Computed values

[PBEsol] Li4YTaO6 (C2), uniaxial strain ∥ [100]: +0.8%: effective mass of electrons = 0.83 m0
[LDA (VWN)] α-GeSe (Pnma), (100) biaxial strain, ε = -3%: computed bandgap energy = 0.0 eV; vs lab value: unstrained GeSe (Pnma): band gap 1.2 eV (optical)
[TPSS] Ta2Nb2VN5 (Imm2) (remark: doubtful: it includes the strain energy of another functional's geometry): enthalpy of formation = -0.9 eV per atom
[EAM (force field)] AgAl (P-6m2), (0001) biaxial strain, ε = -1.6% (remark: doubtful: it relaxed to a cell whose proportions differ from the given one's by over 8%): volume = 17 Å³/atom; vs lab value: unstrained AgAl (R-3m): volume 17.18 Å³/atom (diffraction)
[rev-vdW-DF2] YNbO4 (P2_1), (001) biaxial strain, ε = -2%: effective mass of electrons = 1.67 m0
[PBEsol] AgAuPdSn (Pm): mean distance d_avg of the 12 nearest atoms from the Au site = 2.918 Å
[rigid-ion Morse (force field)] ordered Mg0.5Zn0.5O (P-4m2), pressurized to 10 GPa: volume = 11 Å³/atom
[PBEsol] PtPdSi2 (Pmc2_1), shear strain of +3% between the [010] and [100] directions: density of states within about 0.2 eV of the Fermi energy = 0.244 states/eV per atom, strain-induced change in total energy = 3.579 meV/atom, shear stress = 2.595 GPa
[PBEsol] ordered Sc0.5Ga0.125Al0.375N (Pm), uniaxial strain ∥ [100]: +1%: harmonic mean of the directional hole effective masses = 0.327 m0, strain-induced change in total energy = 1.183 meV/atom, σ (uniaxial, tension positive) = 3.917 GPa
[PBE] Ba3ZrTi2O9 (Pmm2), at 1.5 GPa (remark: doubtful): harmonic mean of the directional hole effective masses = 1.236 m0
[r2SCAN] MoTaN2 (P6_3/mmc): density of states within about 0.2 eV of the Fermi energy = 0.321 states/eV per atom
[LDA] PbTiO3 (R3m): volume = 12 Å³/atom; vs lab value: PbTiO3 (P4mm): volume 12.66 Å³/atom (90 K, diffraction)